crystal & space group & system & functional & remark & volume [Å³ per atom] & measured \\
\hline
MgSn₅O₆ & Cm, No. 8 & external pressure of 10 GPa & PBE+D3(BJ) & - & 15 & - \\
Janus SnSSe & P3m1 & at 1.5 GPa & PBE+D3(BJ) & - & 23 & - \\
PtPdSi₂ & Pmc2₁, No. 26 & - & MACE-MPA-0 (machine-learned potential) & - & 15 & - \\
ordered Hg₀.₅Zn₀.₅S₀.₂₅Se₀.₇₅ & Pm, No. 6 & - & Stillinger-Weber (force field) & - & 25 & - \\
Hf₅AlSiC₃ & R3m, No. 160 & +2% biaxial strain parallel to (0001) & SevenNet-0 (machine-learned potential) & - & 16 & - \\
ordered Ge₁.₅Si₁.₅N₄ & Pm, No. 6 & - & PBEsol & - & 12 & - \\
rhombohedral KNbO3 & R3m & +1% uniaxial strain along [0001] & PBE & - & 13 & unstrained KNbO3 (P4mm): volume = 12.98 Å³/atom (diffraction) \\
TaVN & P4/nmm & - & PBE & - & 12 & - \\
PbHgSe₂ & P3m1, No. 156 & - & PET-MAD-S 1.6+D3(BJ) (machine-learned potential) & - & 34 & - \\
Mn2Co3Ni3 & P-4m2 & - & PBE & - & 11 & - \\
ordered GaP₀.₅As₀.₅ & C2, No. 5 & - & PBE & - & 22 & - \\
hafnium(IV) silicate & Cmmm, No. 65 & - & LAK & - & 10 & HfSiO4 (I41/amd): volume = 10.73 Å³/atom (diffraction) \\
ordered Ga₀.₅Al₀.₅As₀.₅Sb₀.₅ & P3m1, No. 156 & -2% biaxial strain parallel to (0001) & PET-OMAD-S (machine-learned potential) & - & 25 & - \\
WTiSSe3 & P3m1 & - & PBE+D3(BJ) & - & 20 & - \\
Mn₃Ni₃Sn₂ & Pm, No. 6 & -1.2% uniaxial strain parallel to [100] & PBE & - & 14 & - \\
WHfIr₂O₈ & Pmmm, No. 47 & - & MACE-MPA-0 (machine-learned potential) & - & 12 & - \\
ordered CdS₀.₄Se₀.₂Te₀.₄ & I4̄m2, No. 119 & +2.4% uniaxial strain parallel to [001] & AM05 & - & 30 & - \\
W4Mo3N7 & P-6m2 & +2.4% biaxial strain in the (11-20) plane & CHGNet 0.3.0 (machine-learned potential) & - & 10 & - \\
simple cubic barium bismuth oxide & - & - & revTPSS & - & 17 & BaBiO3 (C2/m): volume = 16.51 Å³/atom (diffraction) \\
sodium aluminum dioxide & R3̄m, No. 166 & - & PBE+D3 & - & 11 & - \\
spinel tritin tetranitride & Fd3̄m, No. 227 & - & PBE & - & 14 & - \\
Bi2Mn2O3Se2 & I4/mmm & - & PBE & not the ground state & 17 & - \\
W₂MoN₃ & Imm2, No. 44 & Imm2 configuration, 42% heteroatomic pairs & PET-OMAD-S (machine-learned potential) & - & 10 & - \\
NaCd₃ & Pm3̄m, No. 221 & - & AM05 & - & 22 & - \\
CdZn₂S₃ & P3m1, No. 156 & +2.4% biaxial strain parallel to (0001) & PBE & - & 23 & - \\
TiPbCSn & P3m1, No. 156 & external pressure of 4 GPa & PBEsol & - & 19 & - \\
Ni5AuSn2 & Amm2 & -4.5% uniaxial strain along [010] & PET-OMat-S (machine-learned potential) & - & 14 & - \\
Mg3Zn3As4 & P-42m & - & PBE & - & 22 & - \\
ordered Hf₀.₅Ti₀.₅Si₁.₅Ge₀.₅ & Cm, No. 8 & - & PET-OMat-S (machine-learned potential) & - & 16 & - \\
RuCoVSi₆ & I4mm, No. 107 & - & MACE-MPA-0 (machine-learned potential) & - & 14 & - \\
akimotoite (MgSiO3) & R-3 & +1.5% biaxial strain in the (0001) plane & MACE-MPA-0 (machine-learned potential) & - & 9 & unstrained MgSiO3 (R-3): volume = 8.75 Å³/atom (diffraction) \\
ordered InP₀.₅Sb₀.₅ & R3m, No. 160 & external pressure of 8 GPa & PET-MAD-S 1.6 (machine-learned potential) & - & 27 & - \\